DFT results

According to HSE06, ZrLa₂Se₅ in Pnma has a theoretical direct band gap of 1.42 eV and a theoretical band gap with SOC of 1.34 eV. At the HSE06 level, ZnCdTeSe in I2₁2₁2₁ shows a theoretical direct band gap of 1.64 eV, a theoretical band gap with SOC of 1.39 eV and a theoretical lowest direct energy gap with spin–orbit effects of 1.39 eV. At the HSE06 level, Ce₂CaRb₂S₆ in C2/m shows a theoretical direct band gap of 2.57 eV and a theoretical band gap with SOC of 2.39 eV. According to HSE06, PtZnLa₂O₆ in C2/m has a theoretical direct band gap of 3.36 eV, a theoretical band gap with SOC of 3.40 eV and a theoretical lowest direct energy gap with spin–orbit effects of 3.40 eV. At the HSE06 level, Ga₂SbTe₄Cl₇ in P2₁/c shows a theoretical direct band gap of 1.91 eV, a theoretical band gap with SOC of 1.71 eV and a theoretical lowest direct energy gap with spin–orbit effects of 1.71 eV. At the HSE06 level, Cu₃Rb₃As₂ in R-3m shows a theoretical direct band gap of 2.09 eV and a theoretical band gap with SOC of 2.08 eV. According to HSE06, C₇H₇ClCoN₂O₄ in C2/c has a theoretical direct band gap of 4.41 eV. According to r2SCAN+rVV10, K2Li2PaTe4 in C2/m has a theoretical direct band gap of 0.85 eV and a theoretical band gap with SOC of 0.71 eV. According to HSE06, RbTmP4O12 in P21/c (remark: 4f levels left out) has a theoretical direct band gap of 7.59 eV. According to r2SCAN+rVV10, Y₂Te₃ in R-3m has a theoretical direct band gap of 1.92 eV and a theoretical band gap with SOC of 1.01 eV. According to HSE06, Np₃Se₅ in Pnma has a theoretical direct band gap of 1.09 eV. At the HSE06 level, Ag₂SrTe₂ in C2/c shows a theoretical direct band gap of 1.74 eV, a theoretical band gap with SOC of 1.65 eV and a theoretical lowest direct energy gap with spin–orbit effects of 1.65 eV. According to HSE06, Sr₂BaO₃ in P-3m1 has a theoretical direct band gap of 4.15 eV and a theoretical band gap with SOC of 4.11 eV. According to HSE06, C10H10N2 in Fdd2 has a theoretical direct band gap of 3.98 eV and a theoretical band gap with SOC of 3.99 eV. At the HSE06 level, GaKH₄ in Pnma shows a theoretical direct band gap of 6.35 eV and a theoretical band gap with SOC of 6.24 eV. According to HSE06, V₃O₂F₆ in P-1 has a theoretical direct band gap of 2.21 eV. At the HSE06 level, CdP₄ in P2₁/c shows a theoretical direct band gap of 1.20 eV and a theoretical band gap with SOC of 1.02 eV. In experiments on it, the band gap is 1.0 eV (monoclinic) and the band gap is 0.91 eV. According to r2SCAN, Sr2InNbO6 in C2/m has a theoretical direct band gap of 4.13 eV. According to HSE06, C₆H₈K₂O₈ in P2₁/c has a theoretical direct band gap of 6.69 eV and a theoretical band gap with SOC of 6.65 eV. According to r2SCAN, CuAg₃F₆ in P2₁/c has a theoretical direct band gap of 0.71 eV. According to HSE06, TaLaON₂ in Fmmm has a theoretical direct band gap of 1.67 eV, a theoretical band gap with SOC of 1.60 eV and a theoretical lowest direct energy gap with spin–orbit effects of 1.62 eV. Experiment gives TaLaON2 (alloy, Imma) a band gap of 2.0 eV (optical measurement). Experiment gives TaLaON2 (monoclinic perovskite, C2/m) a band gap of 1.95 eV (powder, UV-vis diffuse reflectance). According to HSE06, NiCs₃Cl₇ in P4/mbm has a theoretical direct band gap of 1.84 eV and a theoretical band gap with SOC of 1.77 eV. At the HSE06 level, UAg₃Cl₈ in C222 shows a theoretical direct band gap of 2.42 eV. According to HSE06, RbTiO₅P in Pna2₁ has a theoretical direct band gap of 4.79 eV and a theoretical band gap with SOC of 4.78 eV. Experiment gives it an optical gap of 3.44 eV (along a, polarized transmission). According to HSE06, C16H18N4O4 in P-1 has a theoretical direct band gap of 3.16 eV and a theoretical band gap with SOC of 3.12 eV. At the HSE06 level, BiCa₂F in P2₁/c shows a theoretical direct band gap of 1.56 eV, a theoretical band gap with SOC of 1.13 eV and a theoretical lowest direct energy gap with spin–orbit effects of 1.13 eV. At the HSE06 level, ErP5O14 in C2/c (remark: 4f levels left out) shows a theoretical direct band gap of 7.56 eV. According to HSE06, Cs₅AsO₄F₂ in Amm2 has a theoretical direct band gap of 5.00 eV and a theoretical band gap with SOC of 5.00 eV. At the HSE06 level, Na₃CoCO₇P in P2₁ shows a theoretical direct band gap of 4.88 eV. At the HSE06 level, Pb₃B₂O₆ in C2/m shows a theoretical direct band gap of 3.95 eV, a theoretical band gap with SOC of 3.57 eV and a theoretical lowest direct energy gap with spin–orbit effects of 3.77 eV. At the GW (G0W0 from r2SCAN) level, PdLa₂CaO₆ in P2₁/c shows a theoretical direct band gap of 3.81 eV, a quasiparticle weight at the valence band maximum of 0.75, a spectral weight of the quasiparticle peak at the CBM of 0.76, a theoretical band gap with SOC of 3.77 eV and a theoretical lowest direct energy gap with spin–orbit effects of 3.77 eV. At the HSE06 level, Ag2NiMnO4 in P2/m shows a theoretical direct band gap of 1.45 eV.